Simulation summary

Task: estimate the r2SCAN result for silicon diselenide (SiSe2) (I-42d) (at 6 GPa).
Answer: calculated minimum direct band gap 2.068 eV

Q: What does GW (G0W0@HSE06) give for MgSnBr6 (R-3) (+3% biaxial strain in the (0001) plane)?
A: The calculated minimum direct band gap is 3.153 eV.

Task: estimate the N12-SX result for HfSi3C4 (P-4m2) (on the lattice of TiSi3C4).
Answer: calculated minimum direct band gap 1.551 eV

Task: estimate the WC result for SrAg2S2 (I4_1/amd) (-1% uniaxial strain along [110]).
Answer: calculated minimum direct band gap 1.989 eV

Q: What does optB86b-vdW give for SrCu2O2 (I4_1/amd) (+1.6% uniaxial strain along [110])?
A: The calculated minimum direct band gap is 1.828 eV.
When unstrained SrCu2O2 (I41/amd) is measured, the band gap is 3.3 eV.

Q: What does HSE06 give for ordered Mg0.2Cd0.8O (I-4) (-1.5% uniaxial strain along [001])?
A: The calculated minimum direct band gap is 1.640 eV, the E_strained − E_unstrained is 0.363 meV atom⁻¹ and the tension-positive uniaxial stress is -0.489 GPa.

Task: estimate the HSE12s result for CdZn4S3Te2 (R3m).
Answer: calculated minimum direct band gap 1.333 eV

Task: estimate the PBEsol result for mercury(II) hexafluorosilicate (HgSiF6) (R-3) (on the lattice of HgGeF6).
Answer: calculated minimum direct band gap 3.244 eV

Task: estimate the DD-r2SCANH result for KScTi2O6 (Imm2).
Answer: calculated minimum direct band gap 4.261 eV

Q: What does TASK give for CSi9 (I-4)?
A: The calculated minimum direct band gap is 1.610 eV.

Task: estimate the HSE06 result for ordered Sn0.125Ge0.125Si0.75 (P3m1).
Answer: calculated minimum direct band gap 0.573 eV

Q: What does HSE06 give for InGa6P7 (R3m) (+2% biaxial strain in the (0001) plane, other dimensions held)?
A: The calculated minimum direct band gap is 1.834 eV, the E_strained − E_unstrained is 10.55 meV atom⁻¹ and the ⟨σ∥⟩ (tension positive) is 3.824 GPa.